First-principles data

Task: estimate the DFT-PBE result for MgAu<sub>2</sub>Al [P6<sub>3</sub>/mmc] (-1% [0001] uniaxial strain).
Answer: ⟨ε<sub>⊥</sub>⟩ 0.204 %

Task: estimate the DFT (r2SCAN) result for A15 V3Sn [Pm-3n].
Answer: near-Fermi-level density of states (DOS, window half-width ≈ 0.2 eV) 1.291 states/eV per atom

Task: estimate the DFT-PBEsol result for SnPtCo2O4 [C2/m] (+0.8% biaxial strain in the (001) plane).
Answer: a 12.56 Å, length of lattice vector b 2.922 Å, lattice parameter c 4.793 Å, ρ 9.445 g/cc, average nearest-neighbour interatomic distance 1.949 Å and distance from cobalt to the closest atom in its first coordination shell 1.873 Å

Task: estimate the DFT-PBE result for HoRhNi<sub>2</sub>Ge<sub>2</sub> [Cmmm].
Answer: a 5.251 Å, length of lattice vector b 9.419 Å and lattice parameter c 3.778 Å

Q: What does MACE-MPA-0 (machine-learned potential) give for TiNbO<sub>4</sub> [Cmmm]?
A: The relative energy vs. the Pmn21 polymorph is 0.010 meV/atom.

Q: What does GFN1-xTB (tight binding) give for GaAl7P8 [Pm]?
A: The lowest optical-branch frequency at the BZ center (negative for an imaginary mode) is 83.17 cm-1.

Q: What does r2SCAN+rVV10 give for MnZrO<sub>3</sub> [R-3]?
A: The magnetization M is 0.0 μB per atom.

Q: What does MACE-MPA-0 (machine-learned potential) give for Ga<sub>3</sub>PAs<sub>2</sub> [Cm] (ordered Cm structure)?
A: The total energy with respect to the Imm2-ordered phase is 5.711 meV/atom.

In experiments on HfN (Fm-3m), the plasma energy is 8.01 eV (film, 295 K, Drude-Lorentz fit to published optical spectra).
Task: estimate the DFT (LDA) result for rock-salt HfN [Fm-3m] (at 4.5 GPa).
Answer: near-Fermi-level density of states (DOS, window half-width ≈ 0.2 eV) 0.287 states/eV per atom, Fermi velocity averaged over the Fermi surface 11.45 10⁵ m/s, free-carrier plasma energy averaged over all directions 9.605 eV and ρ × λ (directional average) 6.335 10⁻¹⁶ Ω m²

Task: estimate the PBE+U result for Ca<sub>3</sub>CoO<sub>4</sub>F [I4/mcm].
Answer: maximum site-projected spin moment 2.960 Bohr magnetons

Task: estimate the DFT-PBEsol result for HfTiSi<sub>2</sub> [Pmn2<sub>1</sub>] (+2% axial strain along [100] at fixed cross-section).
Answer: average nearest-neighbour interatomic distance 2.536 Å, distance from hafnium to the closest atom in its first coordination shell 2.663 Å and maximum first-shell bond length around hafnium 2.885 Å

Q: What does PBE+D3(BJ) give for BiSbSe<sub>3</sub> [Cm]?
A: The a is 14.61 Å, the length of lattice vector b is 4.003 Å, the lattice parameter c is 9.167 Å, the ρ is 7.050 g/cc, the average nearest-neighbour interatomic distance is 2.721 Å and the conventional unit-cell parameter β is 93.88 °.

Task: estimate the DFT-PBEsol result for ZrSe<sub>2</sub> [Fm-3m].
Answer: enthalpy of formation -1.0 eV atom⁻¹

Task: estimate the DFT-PBE result for LuIn<sub>2</sub>Ga [P4/mmm].
Answer: cell volume per atom 23 A^3/atom

Task: estimate the DFT-PBE result for a sheet of GeTe.
Answer: EA 3.4 eV

Q: What does DFT-PBEsol give for CuAsSe<sub>2</sub> [P-4m2]?
A: The cell volume per atom is 22 A^3/atom.

Task: estimate the MACE-MPA-0 (machine-learned potential) result for Si<sub>3</sub>GePb<sub>2</sub> [F222].
Answer: lowest optical-branch frequency at the BZ center (negative for an imaginary mode) -65.58 cm-1

Q: What does PET-OMAD-S (machine-learned potential) give for CsCl-type ZrRu?
A: The K<sub>0</sub> is 184 GPa.

Task: estimate the EAM (force field) result for WMoCo<sub>6</sub> [P-6m2] (-0.8% (11-20) biaxial strain).
Answer: cell volume per atom 13 A^3/atom

Task: estimate the DFT-PBE result for Pb<sub>2</sub>LaNbO<sub>6</sub> [Pmm2].
Answer: CBM effective mass 0.41 m₀

Q: What does DFT-PBE give for Sr<sub>2</sub>Pd<sub>4</sub>As<sub>2</sub>SbP [P4mm] (+2.4% (100) biaxial strain)?
A: The near-Fermi-level density of states (DOS, window half-width ≈ 0.2 eV) is 0.464 states/eV per atom, the ΔE vs. the undeformed cell is 10.35 meV/atom and the average in-plane stress (tensile positive) is 3.264 GPa.

Task: estimate the DFT-PBEsol result for CaFe<sub>2</sub>S<sub>4</sub> [I4<sub>1</sub>/amd].
Answer: computed E<sub>gap</sub> 0.0 eV

Task: estimate the DFT-PBE result for MgZn<sub>4</sub>O<sub>5</sub> [R3m].
Answer: a 3.272 Å, lattice parameter c 39.96 Å, ρ 4.918 g/cc and average nearest-neighbour interatomic distance 1.999 Å

Task: estimate the DFT (LDA) result for a 2D sheet of In<sub>3</sub>GaTe<sub>4</sub>.
Answer: CBM effective mass 0.14 m₀

Task: estimate the DFT-PBE result for WMoN<sub>2</sub> [Pmma] (-1.2% (010) biaxial strain).
Answer: a 5.675 Å, length of lattice vector b 2.886 Å, lattice parameter c 4.891 Å, ρ 12.76 g/cc, average nearest-neighbour interatomic distance 2.167 Å and distance from molybdenum to the closest atom in its first coordination shell 2.184 Å

Q: What does DFT (r2SCAN) give for In3Ga2AlP6 [Cm] (-1% uniaxial strain along [100])?
A: The computed E<sub>gap</sub> is 1.4 eV.

Task: estimate the DFT (LDA) result for ScRe<sub>6</sub>Ge<sub>6</sub> [P6/mmm].
Answer: enthalpy of formation 0.1 eV atom⁻¹

Q: What does r2SCAN+rVV10 give for ScSbTe3 [R3m]?
A: The computed E<sub>gap</sub> is 0.3 eV.

Task: estimate the DFT-PBEsol result for CdZn<sub>3</sub>O<sub>4</sub> [P3m1] (+4.5% [0001] uniaxial strain) (remark: without LO-TO splitting).
Answer: maximum zone-center phonon frequency (no LO-TO splitting) 546 cm-1

Q: What does MACE-MPA-0 (machine-learned potential) give for TaWCN [R3m] (remark: without LO-TO splitting)?
A: The maximum zone-center phonon frequency (no LO-TO splitting) is 496 cm-1.

Task: estimate the DFT (LDA) result for Sb<sub>4</sub>S<sub>3</sub>Se<sub>3</sub> [P2/m].
Answer: cell volume per atom 25 A^3/atom

Q: What does EAM (force field) give for Zr<sub>2</sub>Al [I4/mcm]?
A: The cell volume per atom is 21 A^3/atom.